* CdMg<sub>3</sub>S<sub>2</sub>Se<sub>2</sub> [Cmm2]: AM05 volume 25.4 Å^3/atom
* PbSbAsO<sub>6</sub> [P312], biaxial ε<sub>∥</sub> = +2%, (0001) plane: HSE06@PBE calculated smallest direct gap 3.226 eV
* H12CuSiN2O6 [P-1]: DFT-r2SCAN directionally averaged hole effective mass (harmonic mean) 1.887 m_0, largest local spin magnetic moment μ<sub>spin</sub> 0.655 Bohr magnetons
* NiSi2 [Fm-3m]: DFT-PBEsol volume 13.1 Å^3/atom [expt.: volume 13.17 Å³/atom (diffraction)]
* Zn2SO [Cm], +4.5% shear strain between [001] and [100]: DFT-PBE average electron effective mass 0.17 m_0
* WAg [Pm-3m]: EAM (force field) (remark: without LO-TO splitting) highest Γ-point phonon frequency 193 cm⁻¹
* Li<sub>4</sub>AuInSn<sub>2</sub> [R-3m]: DFT-PBE lattice parameter a 4.697 angstrom, c lattice constant 23.05 angstrom, density 6.528 g/cm³, average nearest-neighbour interatomic distance 2.795 angstrom
* PdNi3SiGe3 [Pm], +3.6% uniaxial strain along [100], other dimensions held: DFT (LDA) electronic DOS in a window of about ±0.2 eV centered on the Fermi energy 0.320 states/eV per atom, longitudinal stress in uniaxial tension (+) or compression (−) 8.178 GPa
* CdZn<sub>5</sub>S<sub>5</sub>Se [P3m1], biaxial ε<sub>∥</sub> = -1%, (11-20) plane: PBE+D3 volume 20.6 Å^3/atom
* Ti<sub>2</sub>Pt<sub>2</sub>GeSi [Pmn2<sub>1</sub>], under uniaxial strain of -0.5% in the [010] direction: DFT-r2SCAN lattice parameter a 3.842 angstrom, unit-cell edge length b 6.367 angstrom, c lattice constant 7.436 angstrom, density 10.71 g/cm³, average nearest-neighbour interatomic distance 2.493 angstrom, minimum distance from Ti to its nearest neighbors 2.644 angstrom
* SnSe [P63mc]: MACE-MPA-0 (machine-learned potential) (remark: doubtful: it includes the strain energy of another functional's geometry) formation energy per atom -0.31 eV atom⁻¹ [expt.: SnSe (Pnma): formation enthalpy -88.7 kJ/mol (298.15 K)]
* Ba<sub>2</sub>NF [P-3m1]: CHGNet 0.3.0 (machine-learned potential) volume 23.8 Å^3/atom
* rocksalt AlN, under 3 GPa pressure: GW (G0W0 from PBEsol) calculated smallest direct gap 7.313 eV [expt.: AlN (F-43m): smallest direct gap 5.93 eV (film, spectroscopic ellipsometry)]
* C, nanosheet, +4.8% in-plane uniaxial strain perpendicular to the shortest lattice vector: SCAN EA 4.38 eV
* InB2N3, sheet: DFT-PBE EA 2.03 eV
* ZrMoCr4 [P-3m1]: DFT-PBE largest local spin magnetic moment μ<sub>spin</sub> 0.000 Bohr magnetons
* LiScAs2O7 [C2]: DFT-PBEsol average electron effective mass 0.57 m_0
* NbSi<sub>2</sub>CGe<sub>2</sub> [P3m1]: PET-MAD-S 1.6 (machine-learned potential) volume 15.6 Å^3/atom
* Bi<sub>2</sub>O<sub>2</sub>Se [I4/mmm], strained +4.5% in shear between [100] and [001]: PET-OMAD-S (machine-learned potential) elastic strain energy 1.765 meV atom⁻¹, shear stress τ 0.809 GPa
* HfGeO<sub>4</sub> [Cmmm], biaxial ε<sub>∥</sub> = -1%, (001) plane: SevenNet-0 (machine-learned potential) elastic strain energy 2.558 meV atom⁻¹, average of the two in-plane principal stresses (tension taken as positive) -3.701 GPa
* Ca2ZnBi2 [Ibam]: PET-OMat-S (machine-learned potential) bulk modulus B 34 GPa
* ThAu2 [P6/mmm]: DFT-PBEsol electronic DOS in a window of about ±0.2 eV centered on the Fermi energy 0.601 states/eV per atom, ⟨v<sub>F</sub>⟩ 4.949 10⁵ m/s
* In2Ga2SSe3, sheet, -0.75% biaxial strain in its plane: DFT-PBEsol elastic strain energy 1.025 meV atom⁻¹, mean in-plane 2D stress (positive = tensile) -0.621 N/m
* YScIn2N4 [Cm], +2% biaxial strain in the (100) plane: DFT-r2SCAN elastic strain energy 11.86 meV atom⁻¹, average of the two in-plane principal stresses (tension taken as positive) 7.413 GPa